Simulation summary

Task: estimate the GGA-PBE result for BaPb<sub>3</sub>Al<sub>2</sub>Nb<sub>2</sub>O<sub>12</sub> (space group I4mm).
Answer: theoretical minimum direct band gap 0.994 eV

Q: What does LDA give for ZrTi<sub>2</sub>SnTe<sub>8</sub> (space group C2/m) (-0.75% uniaxial strain along [010])?
A: The theoretical bandgap is 0.00 eV.

Task: estimate the MEAM (force field) result for Co<sub>2</sub>Ni<sub>2</sub>Al<sub>3</sub> (space group R-3m) (-1.2% biaxial strain in the (0001) plane).
Answer: strain energy 2.049 meV per atom and mean in-plane stress σ<sub>∥</sub> (positive = tensile) -2.212 GPa

Q: What does r²SCAN give for MoReS<sub>2</sub>Se<sub>2</sub> (space group P3m1)?
A: The total magnetic moment per atom is 0.13 μ_B/atom.

In experiments on Mg0.5Zn0.5O (alloy), the band gap is 4.5 eV (film).
Task: estimate the GGA-PBEsol result for MgZnO<sub>2</sub> (space group P3m1) (-4.5% biaxial strain in the (0001) plane, other dimensions held).
Answer: theoretical bandgap 1.88 eV

Task: estimate the GFN1-xTB (tight binding) result for WSSe (space group P-3m1) (+4.5% shear strain between [1-100] and [11-20]).
Answer: strain energy 9.292 meV per atom and shearing stress (τ) 3.683 GPa

Measurements on unstrained AlN (P63mc) find a volume of 10.43 Å³/atom (diffraction).
Task: estimate the SevenNet-l3i5 (machine-learned potential) result for AlN (-0.8% biaxial strain in the (0001) plane).
Answer: volume 10.5 Å^3/atom

Q: What does RPBE give for LaHgAl<sub>3</sub> (space group I4mm) (remark: doubtful: it includes the strain energy of another functional's geometry)?
A: The E<sub>f</sub> is -0.32 eV atom⁻¹.

As measured, Sn (I41/amd) at ambient pressure has a volume of 27.06 Å³/atom (298 K, diffraction).
Task: estimate the PET-MAD-S 1.6 (machine-learned potential) result for bcc Sn (space group Im-3m) (at 0.5 GPa).
Answer: volume 26.4 Å^3/atom

Task: estimate the MACE-MPA-0 (machine-learned potential) result for VRuSi (space group F-43m).
Answer: volume 15.9 Å^3/atom

Measurements on Ni (Fm-3m) find a saturation moment per atom of 0.62 μB (experimental value quoted from the CRC Handbook).
Task: estimate the GGA-PBE result for Ni.
Answer: total magnetic moment per atom 0.64 μ_B/atom

Task: estimate the HSE06@PBE result for a sheet of Ge2SSe (+4.8% biaxial strain in its plane).
Answer: EA 3.44 eV

Experiment gives SnO2 (P42/mnm) a C33 of 449.6 GPa (single crystal), a C44 of 103.7 GPa (single crystal), a Poisson's ratio of 0.29 (298 K), a longitudinal speed of sound of 7.14 km/s (rutile, polycrystal), a transverse speed of sound of 3.84 km/s (rutile) and a Debye temperature of 570 K.
Task: estimate the GGA-PBE result for rutile SnO<sub>2</sub> (space group P4<sub>2</sub>/mnm).
Answer: C<sub>33</sub> 377.5 GPa, C<sub>44</sub> 84.84 GPa, polycrystalline Poisson's ratio ν (Hill average) 0.290, longitudinal sound velocity v<sub>l</sub> (polycrystalline) 6.564 km s⁻¹, polycrystalline shear wave velocity 3.568 km s⁻¹ and Debye temperature Θ<sub>D</sub> from the average sound velocity 509.4 K

Experimentally, Si (phase not stated) has a smallest direct gap of 3.4 eV (4.2 K, at the Γ point).
Q: What does GW (G0W0@PBE) give for hexagonal diamond Si (space group P63/mmc)?
A: The theoretical minimum direct band gap is 1.650 eV.

Q: What does GGA-PBE give for Ti2Ta2Si3Ge (space group Pmm2)?
A: The a-axis length is 3.596 Å, the b is 4.603 Å, the length of lattice vector c is 7.542 Å, the mass density is 8.173 g/cm³, the average nearest-neighbor distance ⟨d<sub>NN</sub>⟩ is 2.578 Å and the shortest Ge–X distance (X in the first shell) is 2.630 Å.

Task: estimate the GGA-PBE result for HfZrCN (space group Pm) (+2% uniaxial strain along [010]).
Answer: average DOS within approximately ±0.4 eV of the Fermi level 0.237 states/eV per atom

Q: What does PET-OMAD-S (machine-learned potential) give for La<sub>3</sub>CI<sub>5</sub> (space group P-1)?
A: The E<sub>f</sub> is -1.34 eV atom⁻¹.

Task: estimate the PBEsol+U result for VTaO<sub>4</sub> (space group R-3m).
Answer: largest single-site spin moment (m<sub>max</sub>) 1.926 μ_B

Q: What does GGA-PBEsol give for AlB<sub>2</sub> (space group P6/mmm) (+2.25% biaxial strain in the (10-10) plane, other dimensions held)?
A: The strain energy is 12.12 meV per atom and the mean in-plane stress σ<sub>∥</sub> (positive = tensile) is 9.716 GPa.

Task: estimate the PET-OMAD-S (machine-learned potential) result for MgCd<sub>7</sub>Se<sub>3</sub>Te<sub>5</sub> (space group Cm) (+0.5% uniaxial strain along [010]).
Answer: volume 31.7 Å^3/atom

Q: What does GGA-PBEsol give for elpasolite Cs<sub>2</sub>NaYF<sub>6</sub> (space group Fm-3m)?
A: The volume is 18.2 Å^3/atom.

Task: estimate the HSE06@PBE result for WMoSe2Te2 (space group P3m1) (+2.25% shear strain between [11-20] and [0001]).
Answer: theoretical minimum direct band gap 1.770 eV

Experiment gives LiTiS2 (P-3m1) a volume of 16.03 Å³/atom (diffraction).
Q: What does GGA-PBEsol give for 1T-LiTiS2 (space group P-3m1)?
A: The volume is 15.3 Å^3/atom.

Q: What does PBE+D3 give for InAl<sub>3</sub>O<sub>6</sub> (space group R3)?
A: The m<sub>e</sub>* is 0.36 mₑ.

Q: What does MACE-MPA-0 (machine-learned potential) give for Li4CuCoO4 (space group P2/m) (-0.5% biaxial strain in the (001) plane)?
A: The strain energy is 0.345 meV per atom and the mean in-plane stress σ<sub>∥</sub> (positive = tensile) is -1.103 GPa.

Task: estimate the GGA-PBE result for Hg2SSe (space group P3m1).
Answer: a-axis length 4.338 Å, length of lattice vector c 7.103 Å, mass density 7.348 g/cm³ and average nearest-neighbor distance ⟨d<sub>NN</sub>⟩ 2.632 Å

Q: What does GGA-PBE give for B1 InN (remark: doubtful)?
A: The average DOS within approximately ±0.2 eV of the Fermi level is 0.025 states/eV per atom.

In experiments on FeSb2S4 (Pnma), a = 11.401, b = 3.758, c = 14.148 Å (diffraction, on the paper's own axes) and the density is 4.64 g/cm³ (berthierite).
Q: What does r²SCAN give for berthierite (FeSb<sub>2</sub>S<sub>4</sub>)?
A: The a-axis length is 11.29 Å, the b is 3.643 Å, the length of lattice vector c is 13.85 Å, the mass density is 4.982 g/cm³, the average nearest-neighbor distance ⟨d<sub>NN</sub>⟩ is 2.365 Å and the shortest Fe–X distance (X in the first shell) is 2.251 Å.

Q: What does MACE-MPA-0 (machine-learned potential) give for Ca<sub>2</sub>SrPBi (space group P4/mmm) (remark: without LO-TO splitting)?
A: The highest-frequency Γ mode without LO–TO splitting is 266 cm-1.

Q: What does GGA-PBEsol give for HfZrTi<sub>2</sub>O<sub>8</sub> (space group Pm) (remark: doubtful)?
A: The m<sub>h</sub>* (harmonic average over directions) is 1.683 mₑ.

Experiment gives unstrained SiC (51-layer polytype, R3m) a volume of 10.34 Å³/atom (diffraction).
Q: What does r²SCAN give for 4H-SiC (space group P6<sub>3</sub>mc) (-2.4% biaxial strain in the (0001) plane)?
A: The volume is 9.9 Å^3/atom.

Q: What does GGA-PBEsol give for Zn<sub>2</sub>Ge<sub>2</sub>AsP<sub>3</sub> (space group C2) (at 4.5 GPa)?
A: The m<sub>h</sub>* (harmonic average over directions) is 0.188 mₑ.